PET-OMat-S (machine-learned potential) predicts that tetragonal BaZrO₂Cl₂ [P4mm] (under an applied pressure of 4 GPa) has a volume per atom of 18.2 Å³/atom.
MACE-MPA-0 (machine-learned potential) predicts that orthorhombic Ti₄VCN₄ [Immm] (-1.6% isotropic strain within the (001) plane) has a volume per atom of 9.2 Å³/atom.
MACE-MPA-0 (machine-learned potential) predicts that rhombohedral ordered GeS₀.₅Se₀.₅ [R3̄m] has a volume per atom of 21.4 Å³/atom.
DFT-PBE predicts that rhombohedral Hf₂CSi [R3̄m] (+1% isotropic strain within the (0001) plane) has a volume per atom of 15.8 Å³/atom.
DFT (LDA) gives hexagonal Sc₂NF₂Br [P6̄m2] a volume per atom of 13.9 Å³/atom.
DFT-PBE predicts that tetragonal dicobalt boride [I4/mcm] (remark: doubtful) has a volume per atom of 8.8 Å³/atom. Measurements on Co2B (I4/mcm) find a volume of 8.85 Å³/atom (diffraction).
PET-OMat-S+D3(BJ) (machine-learned potential) predicts that orthorhombic ordered WS₁.₅Te₀.₅ [Pmc2₁] (under uniaxial strain of -3.6% in the [100] direction) has a volume per atom of 19.0 Å³/atom.
Stillinger-Weber (force field) predicts that monoclinic ordered CdS₀.₅Se₀.₅ [Pm] has a volume per atom of 26.2 Å³/atom.
MACE-MPA-0 (machine-learned potential) gives monoclinic MnCoGeSi [P2₁] a volume per atom of 11.9 Å³/atom.
DFT-PBEsol gives hexagonal Ta₃Al₃C₅ [P6₃/mmc] a volume per atom of 11.0 Å³/atom.
DFT (r2SCAN) gives rhombohedral FeLa₂BiO₆ [R3̄] (under uniaxial strain of +0.8% in the [11̄00] direction) a volume per atom of 14.5 Å³/atom.
DFT (r2SCAN) gives tetragonal ordered Rb₀.₅K₀.₅Cl [P4/mmm] (under uniaxial strain of +0.5% in the [100] direction) a volume per atom of 33.9 Å³/atom.
SevenNet-l3i5+D3(BJ) (machine-learned potential) gives rhombohedral Ga₆AlN₃As₄ [R3m] (-1% isotropic strain within the (0001) plane) a volume per atom of 17.2 Å³/atom.
GFN1-xTB (tight binding) predicts that orthorhombic Co₃RuSi₈ [Cmmm] has a volume per atom of 14.4 Å³/atom.
DFT-PBEsol predicts that cubic Al₄PN₃ [P4̄3m] has a volume per atom of 12.6 Å³/atom.
SevenNet-l3i5 (machine-learned potential) predicts that Ni2In-type Cu₂In has a volume per atom of 15.4 Å³/atom.
PBE+D3(BJ) predicts that hexagonal TaMoSe₄ [P6̄m2] (+3% isotropic strain within the (0001) plane) has a volume per atom of 21.1 Å³/atom.
r²SCAN+rVV10 gives B2 CoFe [Pm-3m] a volume per atom of 11.3 Å³/atom. Measurements on it find a volume of 11.66 Å³/atom (diffraction).
PET-OMat-S (machine-learned potential) predicts that ilmenite-type cadmium metastannate (under uniaxial strain of +3% in the [0001] direction) has a volume per atom of 13.8 Å³/atom.
DFT-PBE predicts that MgZnO2 [Pm] (-1% biaxial strain in the (010) plane) has a volume per atom of 12.2 Å³/atom.
DFT-PBE gives orthorhombic InAlAsN [Pmm2] a volume per atom of 18.8 Å³/atom.
DFT (LDA) gives trigonal ZrNb₂CN₂ [P3m1] a volume per atom of 11.1 Å³/atom.
SevenNet-l3i5 (machine-learned potential) predicts that orthorhombic ZnGe₂O₅ [Cmcm] has a volume per atom of 11.2 Å³/atom.
DFT (r2SCAN) gives rhombohedral TaSi₄CGe₄ [R3m] a volume per atom of 19.5 Å³/atom.
PET-MAD-S 1.6 (machine-learned potential) gives Heusler Ni₂CuSn (under uniaxial strain of +1.2% in the [111] direction) a volume per atom of 13.0 Å³/atom. Measurements on unstrained Ni2CuSn (Fm-3m) find a volume of 13.05 Å³/atom (diffraction).
DFT-PBEsol predicts that hexagonal close-packed ruthenium has a volume per atom of 13.3 Å³/atom. As measured, it has a volume of 13.55 Å³/atom (diffraction).
SevenNet-0 (machine-learned potential) predicts that monoclinic Hf₃SiO₈ [P2/m] (under an applied pressure of 4 GPa) has a volume per atom of 11.3 Å³/atom.
SevenNet-0 (machine-learned potential) predicts that KAuSeO6 [P312] has a volume per atom of 15.8 Å³/atom.
PBE+D3(BJ) gives trigonal ordered In₀.₂₅Ga₀.₇₅Se [P3m1] (under uniaxial strain of +1.5% in the [112̄0] direction) a volume per atom of 25.8 Å³/atom.
DFT-PBE predicts that hexagonal indium nitride has a volume per atom of 16.3 Å³/atom. When it is measured, the volume is 15.39 Å³/atom (diffraction).
DFT (r2SCAN) gives rhombohedral In₅B₂N₇ [R3m] a volume per atom of 12.9 Å³/atom.
PBE+D3(BJ) gives hexagonal TaWS₄ [P6̄m2] (under uniaxial strain of +1.6% in the [112̄0] direction) a volume per atom of 18.3 Å³/atom.